## ordered NbS1.5Te0.5 (P3m1)
vdW-DF-C09 results
average volume per atom: 20 Å^3/atom

## Ge3Hf3N8 (P-6)
PET-OMAD-S+D3(BJ) (machine-learned potential) results
remark: without LO-TO splitting
maximum zone-center phonon frequency (no LO-TO splitting): 880 cm-1

## PbI2 (lead iodide), sheet
GGA-PBEsol results
average in-plane Young's modulus of the sheet: 13.35 N/m

## LiCr2InF8 (lithium chromium indium fluoride) (I422), +2.4% biaxial strain in the (001) plane, other dimensions held
LDA+U results
highest spin magnetic moment among all atomic sites: 3.785 μ_B

## Cd4SSeTe2 (Pm)
GGA-PBE results
E_form: -0.5 eV atom⁻¹

## SnGe3O8 (Cmmm), +1.2% uniaxial strain along [010]
GGA-PBEsol results
electron effective mass: 0.20 mₑ

## hexagonal-diamond Ge (P63/mmc)
Tersoff (force field) results
average volume per atom: 23 Å^3/atom
experiment: Ge (Fd-3m): volume = 22.63 Å³/atom (298 K, diffraction)

## W2CoNi intermetallic (Pmmm)
GGA-PBE results
unit-cell parameter a: 2.670 Å
b-axis length: 3.733 Å
length of lattice vector c: 5.329 Å
ρ: 15.18 g/cm3
⟨d_NN⟩: 2.645 Å
shortest Co nearest-neighbour distance: 2.646 Å

## ordered Mg0.5Zn0.5Se (R-3m), +2% uniaxial strain along [0001]
r²SCAN results
average volume per atom: 20 Å^3/atom

## Cu2AlGaS4 (copper aluminum gallium sulfide) (I-4), -3% biaxial strain in the (001) plane
GGA-PBE results
unit-cell parameter a: 5.193 Å
length of lattice vector c: 10.96 Å
ρ: 3.956 g/cm3
⟨d_NN⟩: 2.282 Å
shortest Ga nearest-neighbour distance: 2.306 Å
maximum first-shell Ga–neighbour separation r_max: 2.306 Å

## TaWTi6C8 (P2/m), -2.25% uniaxial strain along [010]
GFN1-xTB (tight binding) results
average volume per atom: 9 Å^3/atom

## GeSi5 (P3m1)
GGA-PBE results
E_form: 0.0 eV atom⁻¹

## Ni3Cu3Sn2 intermetallic (Pmm2), +3% biaxial strain in the (100) plane
PET-OMat-S (machine-learned potential) results
energy difference ΔE with respect to the unstrained lattice: 14.20 meV per atom
average of the two in-plane principal stresses (tension taken as positive): 5.022 GPa

## LaYGa2O6 (lanthanum yttrium gallium oxide) (P4/mmm), at 3 GPa
DFT-LDA results
theoretical minimum direct band gap: 2.894 eV

## YSc4In3N8 (Pm), +1% biaxial strain in the (001) plane
GGA-PBEsol results
maximum first-shell In–neighbour separation r_max: 2.428 Å
perpendicular strain ε_⊥ along the (001) normal: -0.536 %

## antifluorite Li2Te
GW (G0W0@PBE) results
theoretical minimum direct band gap: 4.513 eV

## AuCuSn2 intermetallic (P-3m1), +3% biaxial strain in the (0001) plane
GGA-PBEsol results
DOS within ~0.4 eV of E_F: 0.354 states/eV per atom
energy difference ΔE with respect to the unstrained lattice: 17.21 meV per atom
average of the two in-plane principal stresses (tension taken as positive): 4.517 GPa

## β-quartz SiO2, +1.2% uniaxial strain along [1-100]
Vashishta (force field) results
energy difference ΔE with respect to the unstrained lattice: 0.425 meV per atom
tension-positive uniaxial stress: 0.805 GPa

## MgBr2 (magnesium bromide) (R-3m)
revPBE+D3 results
single-crystal elastic constant C33: 35.51 GPa
single-crystal elastic constant C44: 9.63 GPa
polycrystalline Poisson's ratio ν (Hill average): 0.253

## ordered Sn0.5Si0.5O2 (P2_1)
r²SCAN results
electron effective mass: 0.58 mₑ

## Ti5Ge3 (titanium germanide) (P6_3/mcm), -1% biaxial strain in the (11-20) plane
GGA-PBEsol results
unit-cell parameter a: 7.459 Å
length of lattice vector c: 5.096 Å
ρ: 6.134 g/cm3
⟨d_NN⟩: 2.555 Å
shortest Ge nearest-neighbour distance: 2.549 Å
maximum first-shell Ge–neighbour separation r_max: 3.051 Å
experiment: unstrained Ti5Ge3 (Mn5Si3 type (D8_8), P63/mcm): a = 7.552, c = 5.234 Å (X-ray diffraction)

## Pr2MnNiO6 (P21/c)
PBE+U results
E_form: -2.8 eV atom⁻¹

## ordered AlP0.5As0.5 (R3m), -0.5% biaxial strain in the (0001) plane
GW (G0W0@PBE) results
theoretical band gap: 2.0 eV

## In3GaAlP5 (indium gallium aluminum phosphide) (Imm2), +1.8% shear strain between [100] and [010]
LAK results
theoretical minimum direct band gap: 2.019 eV